Simulation summary

Calculations on the L12 LaPd3 (111) surface (Pm-3m, cubic) (7.3 Å film) with r2SCAN yield a work function of 3.54 eV.

Calculations on C (carbon) (Fd-3m, cubic) with PBEsol yield a longitudinal speed of sound in a polycrystal of 18.05 km/s, a transverse speed of sound in a polycrystal of 12.19 km/s and an elastic Debye temperature of 2231 K. Experimentally, it has a longitudinal speed of sound of 18000 m/s (diamond), a transverse speed of sound of 12.8 km/s (diamond) and a Debye temperature of 1860 K (diamond, approximate).

With PBE, we obtain for the (10-10) surface of Hf2TiCN2 (P-3m1) (11.0 Å film) a surface energy of 2.75 J/m2.

With PBEsol, we obtain for the (11-20) surface of CuPt-ordered GaAlAs2 (R3m) (8.0 Å film) an electron affinity of 4.21 eV.

With PBE, we obtain for the CuPt-ordered InGaSb2 (11-20) surface (11.4 Å film) a mean distance to the nearest neighbour of 2.727 Å, a distance between the film's outermost nuclei of 9.902 Å and a shortest distance between two atoms of 2.671 Å.

Calculations on Br substituting for Cl in HCdOCl (P63mc) (1 in 8) with MS2 (remark: doubtful: it includes the strain energy of another functional's geometry) yield a substitution energy of 0.39 eV.

With mBJ, we obtain for P substituting for O in rutile GeO2 (P42/mnm) (6.25% P) a net spin moment of the cell of 1 μB and a largest spin moment on one atom of 0.530 μB.

With BLYP, we obtain for Va_Sn^{0} in α-PbO2-type tin dioxide (48-atom cell) a theoretical widest gap near the Fermi level of 0.754 eV and a theoretical gap between filled and empty levels of 0.000 eV. In the lab, SnO2 (Pbcn) shows a band gap of 3.74 eV (film, optical transmission).

With PBE, we obtain for the CoPtGeSi (100) surface (P2_1, monoclinic) (14.4 Å film) a work function of 4.65 eV.

Calculations on AlB2-type molybdenum diboride with PBEsol yield a volume of 8.6 Å³/atom. When it is measured, the volume is 8.36 Å³/atom (diffraction).

With PBEsol, we obtain for the (11-20) surface of In4GaAs5 (R3m) (8.5 Å film) an electron affinity of 4.04 eV.

With r2SCAN+D4, we obtain for the 3C-silicon carbide (110) surface (F-43m, cubic) (9.3 Å film, hydrogen-capped) an ionization potential of 5.31 eV.

Calculations on Ti2FeCo (P4/mmm) with PBEsol yield a magnetic moment of 0.19 μB/atom.

With PBEsol, we obtain for Ga_Sn (next to 3 Ge and 1 Si) in Sn2SiGe3 (P3m1, trigonal) (1 in 8) a density of states within about 0.4 eV of the Fermi level of 0.149 states/eV per atom.

With PBE, we obtain for HfZrCN (R3m, rhombohedral) a density of states within about 0.4 eV of the Fermi level of 0.231 states/eV per atom.

With PBE, we obtain for the NbMo5 (100) surface (P2/m, monoclinic) (5.5 Å film) a density of states within about 0.2 eV of the Fermi level of 1.211 states/eV per atom.

Calculations on CSi3 (P3m1, trigonal) with PET-OMAD-S (machine-learned potential) yield a volume of 14.5 Å³/atom.

Calculations on the rock-salt zirconium nitride (110) surface (Fm-3m, cubic) (11.4 Å film) with LDA yield a work function of 3.17 eV. Experiment gives ZrN (Fm-3m) a work function of 3.9 eV.

Calculations on the AgBiAsI (11-20) surface (P3m1, trigonal) (8.5 Å film) with PBE yield an ionization potential of 5.17 eV.

Calculations on the zinc-blende aluminum phosphide (110) surface (5.8 Å film) with WC yield an electron affinity of 5.06 eV.

Calculations on Cl_C in Zr2InC MAX phase (1 in 8) with PBEsol yield a density of states within about 0.4 eV of the Fermi level of 0.379 states/eV per atom.

With SevenNet-l3i5 (machine-learned potential), we obtain for the (100) face of TeO3 (tellurium trioxide) (Pnma, orthorhombic) (13.2 Å film) a surface energy of 0.94 J/m2.

With PBEsol+D3, we obtain for Cd_Al (site 3 of 3) in LuAl3N4 (P3m1, trigonal) (16.7% Cd) (remark: doubtful: the moment doesn't fit the electron count, so bands are partly filled on this k-mesh) a net spin moment of the cell of 0.802 μB and a largest spin moment on one atom of 0.657 μB.

Calculations on N_i^{0} in Pt2Sn3 (P6_3/mmc, hexagonal) (30-atom cell, Pt-rich) with PET-MAD-S 1.6 (machine-learned potential) yield a formation energy of 2.36 eV.